Calculated properties

formula  symmetry  case  theory  remark  result  experiment
NbTi3Si4  Pmmm, orthorhombic  (001) plane strained biaxially by +2.4%, remaining dimensions unchanged  DFT (PBE)  -  DOS near EF (about ±0.2 eV) 0.623 states/eV per atom  -
ordered CdSe0.75S0.25  P-43m, cubic  -  HSE06@PBE  -  calculated Eg (direct) 1.392 eV  -
ZrHfN2  P4/mmm  -  optB88-vdW  -  elastic Debye temperature θD 549.8 K  -
CoZrH3  Cmcm, orthorhombic  magnetic moments reversed on every other (001) plane  DFT (LDA)  doubtful: it includes the strain energy of another functional's geometry  total energy with respect to the ferromagnetically initialised solution -0.93 meV per Co atom  -
19H-SiC  -  (11-20) biaxial strain, ε = +0.75%  DFT (PBEsol)  -  electron band mass 0.41 m_e  unstrained SiC (α, P63mc): electron mass = 0.6 m_e (averaged effective mass)
Sn2SeTe  R-3m  -  DFT (LDA)  -  volume per atom 28 A^3/atom  -
sapphire (Al2O3)  -  (0001) plane strained biaxially by -3.6%, remaining dimensions unchanged  HSE06@PBE  -  calculated Eg (direct) 8.683 eV  unstrained Al2O3 (R-3c): band gap = 8.8 eV
Ag3Cu3Sn2  Pmm2  +1.5% biaxial strain in the (100) plane  DFT (r2SCAN)  -  volume per atom 17 A^3/atom  -
CoNi2Cu2  R3m, rhombohedral  (0001) plane strained biaxially by +1%, remaining dimensions unchanged  DFT (PBE)  -  average nearest-neighbor distance 2.500 angstrom; shortest bond length from Ni to its first coordination sphere 2.463 angstrom; maximum first-shell Ni–neighbour separation r_max 2.542 angstrom  -
CsCl-type TlCl  -  -  DFT (PBE)  -  calculated bandgap 1.9 eV  band gap = 3.2 eV (cubic)
Mo6AlPt  Pm-3, cubic  -  revPBE  -  enthalpy of formation -0.2 eV per atom  -
TiSiO4  R-3m, rhombohedral  under an applied pressure of 8 GPa  DFT (PBE)  -  change in cell volume -6.330 %  -
InGaAlN3  Cm, monoclinic  -  PET-OMAD-S (machine-learned potential)  -  enthalpy of formation -0.7 eV per atom  -
Cu2ZnHfS4  I-4  +2% uniaxial strain along [110]  DFT (PBEsol)  -  strain-induced change in total energy 1.348 meV atom⁻¹; uniaxial stress σ (positive in tension) 1.178 GPa  -
LuNi2B2C  I4/mmm, tetragonal  -  rSCAN  -  DOS near EF (about ±0.2 eV) 0.495 states/eV per atom  -
ordered CrSe0.5Te0.5  Pmn21, orthorhombic  +2.4% [100] uniaxial strain, lateral dimensions fixed  DFT (LDA)  -  DOS near EF (about ±0.2 eV) 0.696 states/eV per atom; highest spin magnetic moment among all atomic sites 3.723 Bohr magnetons  -
gamma-CuBr  F-43m  +1% biaxial strain in the (111) plane  DFT (PBE)  without LO-TO splitting  highest Γ-point phonon frequency 116 cm^-1  unstrained CuBr (F-43m): highest zone-centre phonon = 135 cm⁻¹ (77 K, inelastic neutron scattering)
tetragonal perovskite KNbO3  -  -  DFT (r2SCAN)  without LO-TO splitting  highest Γ-point phonon frequency 618 cm^-1  KNbO3 (orthorhombic perovskite, Amm2): highest zone-centre phonon = 600 cm⁻¹ (ceramic, 300 K, Raman)
HgFeAl4Se8  F-43m, cubic  (001) biaxial strain, ε = +2.25%  DFT (PBEsol)  -  highest spin magnetic moment among all atomic sites 3.251 Bohr magnetons; strain-induced change in total energy 4.915 meV atom⁻¹; average in-plane normal stress (+ tensile, − compressive) 1.614 GPa  -
ordered In0.75Ga0.25P0.25As0.75  R3m, rhombohedral  uniaxially strained by +1.5% along [11-20]  GFN1-xTB (tight binding)  -  strain-induced change in total energy 0.856 meV atom⁻¹; uniaxial stress σ (positive in tension) 0.715 GPa  -
ordered Cd0.5Hg0.5Te  P-6m2, hexagonal  -  RPBE  -  Fermi-surface average of vF 2.736 10⁵ m/s  -
Hf3NiSi4  Pm  +1.5% biaxial strain in the (010) plane  DFT (PBE)  -  DOS near EF (about ±0.2 eV) 0.530 states/eV per atom  -
ordered Sc0.25Al0.75N  Pm-3m, cubic  -  WC  -  volume per atom 9 A^3/atom  -
ordered PbZr0.5Ti0.5O3  P4mm, tetragonal  -  B3LYP  -  calculated bandgap 4.0 eV  -